First-principles data

We ran PET-OMat-S (machine-learned potential) on trigonal AlWCN (P3m1, trigonal) and found that its bulk elastic modulus is 208 GPa.
When a Si_Ga center (site 1 of 4) in δ-GaSe (4.17% Si-doped) is calculated with HSE06+D3(BJ), the calculated largest energy gap near the Fermi level is 1.246 eV, the total spin moment ms of the cell is 0.997 Bohr magnetons and the highest spin magnetic moment among all atomic sites is 0.074 Bohr magnetons. In the lab, GaSe (P63mc) shows a band gap of 3.5 eV (film, 1 layer, 77 K, scanning tunnelling spectroscopy).
When a (001)-oriented orthorhombic MgZr₂O₅ surface (Cmcm, orthorhombic) (15.6 Å thick) is calculated with PBE+rVV10L, the valence band maximum below the vacuum level is 5.37 eV.
When an isolated sheet of monoclinic GeP (C2/m, monoclinic) (1-layer-thick film) is calculated with PBE+D3, the valence band maximum below the vacuum level is 5.87 eV.
We ran SevenNet-0 (machine-learned potential) on the (001) surface of PdSi (P4/nmm) (15.1 Å film) and found that its E_surf is 1.14 J m-2.
We ran rev-vdW-DF2 on a (10-11)-oriented rhombohedral Ga₃Ge₂ surface (R-3m, rhombohedral) (7.9 Å thick) and found that its work function Φ is 4.30 eV.
When WGeSi (I4mm) is calculated with vdW-DF-C09, the electronic density of states near the Fermi level (within about 0.4 eV) is 0.193 states/eV per atom.
When a (11-20)-oriented trigonal Al₃NP₂ surface (P3m1, trigonal) (3.6 Å thick) is calculated with PBEsol, the electron affinity χ is 3.90 eV.
When a (010)-oriented orthorhombic HfRuTiN₃ surface (Imm2, orthorhombic) (4.1 Å thick) is calculated with PBEsol, the electronic density of states near the Fermi level (within about 0.2 eV) is 0.718 states/eV per atom.
When an isolated sheet of Bi₂Sb₂SeSTe₄ is calculated with LDA, the calculated bandgap is 0.60 eV.
When a Mn_Fe center in cubic Co₂FeAl (Fm-3m, cubic) (1 in every 8 substituted) is calculated with PBE, the electronic density of states near the Fermi level (within about 0.4 eV) is 0.411 states/eV per atom, the total spin moment ms of the cell is 38.99 Bohr magnetons and the highest spin magnetic moment among all atomic sites is 2.944 Bohr magnetons.
When a (100)-oriented tetragonal CaNi₂Ge₂ surface (I4/mmm, tetragonal) (4.0 Å thick) is calculated with PBEsol, the E_surf is 1.26 J m-2.
When the (11-20) surface of InGaBi2 (P3m1) (9.2 Å film) is calculated with PBE, the electron affinity χ is 3.55 eV.
We ran LDA on an isolated sheet of 1T-CrTe₂ (P-3m1, trigonal) (2 monolayers) and found that its net magnetic moment μ is 0.84 μB/atom.
We ran PBEsol on orthorhombic TiPN₃ (Amm2, orthorhombic) and found that its lattice parameter along the a axis is 2.821 angstrom, its b lattice parameter is 5.328 angstrom and its c is 8.508 angstrom.
We ran PET-OMAD-S (machine-learned potential) on Sn4S5Te3 (Pm) (remark: doubtful: it includes the strain energy of another functional's geometry) and found that its ΔEf is -0.27 eV atom⁻¹.
We ran PBE on monoclinic Hf₂ZrSn₃N₈ (C2/m, monoclinic) and found that its ΔEf is -0.63 eV atom⁻¹.
We ran PBE+D3(BJ) on a (001)-oriented diamond-cubic Ge surface (Fd-3m, cubic) (5.7 Å layer with hydrogen surface passivation) (remark: doubtful: it includes the strain energy of another functional's geometry) and found that its surface energy γ relative to the bulk crystal and gas-phase H₂ is 0.717 J m-2.
When a (001)-oriented fcc Ag surface (16.2 Å thick) is calculated with PBE (remark: doubtful: it includes the strain energy of another functional's geometry), the E_surf is 0.93 J m-2. When Ag (Fm-3m) is measured, the mean surface energy is 1.14 J/m².
When monoclinic FeNbO₂Se₂ (P2/m, monoclinic) is calculated with LDA, the electronic density of states near the Fermi level (within about 0.2 eV) is 0.632 states/eV per atom, the spin polarisation of the electronic states near the Fermi level is -42.74 % and the highest spin magnetic moment among all atomic sites is 2.896 Bohr magnetons.
We ran PBE on a (11-20)-oriented rhombohedral SnGeSeTe surface (R3m, rhombohedral) (4.2 Å thick) and found that its electron affinity χ is 3.87 eV.
When a S_I center (site 2 of 3) in a sheet of Mg₄I₃Br₅ (11.1% S-doped) is calculated with LDA, the valence band maximum below the vacuum level is 6.65 eV.
When a sheet of WTiTe2Se2 is calculated with r²SCAN (remark: doubtful: it includes the strain energy of another functional's geometry), the ΔEf is -0.56 eV atom⁻¹.
We ran PBE on a (110)-oriented c-BN surface (10.3 Å thick) and found that its E_surf is 2.77 J m-2.
We ran PBEsol on a (11-20)-oriented WC-type NbN surface (P-6m2, hexagonal) (5.9 Å thick) and found that its E_surf is 3.17 J m-2.
When a sheet of SnGeSe2 (Pmc21) (2 layers) is calculated with LDA, the CBM effective mass is 0.35 m0.
We ran r²SCAN on hexagonal diamond (C) and found that its lattice parameter along the a axis is 2.505 angstrom, its c is 4.172 angstrom, its volumetric mass density is 3.518 g/cm³, its average nearest-neighbor distance is 1.538 angstrom and its average nearest-neighbor distance around C (CN = 4) is 1.544 angstrom. In experiments on C (P63/mmc), a = 2.52, c = 4.12 Å (diffraction). In experiments on C (hexagonal, P63/mmc), the density is 2.25 g/cm³ (293 K).
When GeSi3 (R3m) is calculated with PBE, the calculated bandgap is 0.55 eV.
When monoclinic Sn₂Si₃Ge₅ (Cm, monoclinic) is calculated with r²SCAN, the electronic density of states near the Fermi level (within about 0.4 eV) is 0.058 states/eV per atom.
When lautite (CuAsS) (Pnma, orthorhombic) is calculated with PET-MAD-S 1.6 (machine-learned potential), the V/N is 19.3 Å³ per atom. Experimentally, it has a volume of 19.35 Å³/atom (298 K, diffraction).
When a Ge_Si⁰ center in rhombohedral Ge₃Si (R3m, rhombohedral) (28 atoms per supercell) is calculated with HSE06, the calculated largest energy gap near the Fermi level is 1.183 eV and the calculated HOMO-LUMO energy gap ΔEHL is 1.183 eV.
We ran LDA on a (11-20)-oriented rhombohedral InGa₂Al₂Sb₅ surface (R3m, rhombohedral) (8.9 Å thick) and found that its calculated smallest direct gap is 0.954 eV.